Computed values

| formula | symmetry | case | theory | remark | result | expt. |
|---|---|---|---|---|---|---|
| monoclinic SbTeBr | C2/m, no. 12 | arsenic replacing tellurium, 1 out of 12 | r2SCAN+D3(BJ) | - | computed width of the largest electronic gap close to E_F 0.900 eV; computed HOMO-LUMO gap 0.000 eV | - |
| cubic VNi2Ga | Fm-3m, no. 225 | - | mBEEF | - | average DOS within approximately ±0.2 eV of the Fermi level 0.728 states/eV per atom; mean carrier speed at the Fermi energy 2.873 10⁵ m/s | - |
| Ba6MoWO12 | R-3 | - | r²SCAN | doubtful | directionally averaged hole effective mass (harmonic mean) 4.028 m₀ | - |
| tetragonal Sc2AgAl2 | P4/mbm, no. 127 | neutral silver monovacancy, cell size N_atoms = 30 | r²SCAN | - | average outward displacement of the defect's nearest neighbors -0.202 Å; max. displacement of host atoms 0.207 Å | - |
| (100)-oriented tetragonal HfFe4Ge2 surface | P42/mnm, no. 136 | 10.4 Å thick film | r²SCAN | - | average DOS within approximately ±0.2 eV of the Fermi level 0.470 states/eV per atom; spin polarization near the Fermi level -3.08 %; largest local magnetic moment (spin contribution) 3.139 μ_B | - |
| monoclinic silver carbonate | - | - | r²SCAN | - | length of lattice vector a 3.173 Å; b-axis length 9.660 Å; c-axis length 4.907 Å | a = 4.852, b = 9.549, c = 3.254 Å (295 K, synchrotron X-ray powder diffraction, on the paper's own axes) |
| Ta2Nb2AsP7 | P1 | - | GGA-PBEsol | - | arithmetic mean of the Voigt and Reuss shear moduli 112.7 GPa; Young's modulus (Voigt–Reuss–Hill average) 276.0 GPa; largest normal-mode wavenumber at the simulation cell's Brillouin-zone center 427.6 cm⁻¹; alloy formation enthalpy from the Cm parent compounds TaNbAs4 and TaNbP4 8.022 meV/atom; Hill-averaged Poisson ratio 0.225; polycrystalline longitudinal sound velocity 6.582 km/s | - |
| monoclinic InAl2P3 | Cc, no. 9 | - | WC | - | computed E_gap 1.52 eV | - |
| cubic V6MnIn | Pm-3, no. 200 | zinc replacing manganese, 1 out of 4 | r²SCAN | - | average DOS within approximately ±0.4 eV of the Fermi level 1.027 states/eV per atom | - |
| tetragonal Hf2MnRh | P4/mmm, no. 123 | - | PET-OMat-S (machine-learned potential) | - | elastic stiffness constant C44 64.00 GPa; Hill-averaged Poisson ratio 0.310; polycrystalline longitudinal sound velocity 4.582 km/s; aggregate shear-wave velocity V_S 2.406 km/s; Debye temperature Θ_D from the average sound velocity 314.9 K | - |
| BaRhPtIn2 | P4/nmm | neutral Rh vacancy, 30-atom cell | DFT-LDA | - | average DOS within approximately ±0.4 eV of the Fermi level 0.532 states/eV per atom | - |
| tetragonal ErCo2Si2 | I4/mmm, no. 139 | - | TM | - | magnetic moment per atom 0.53 μB/atom | - |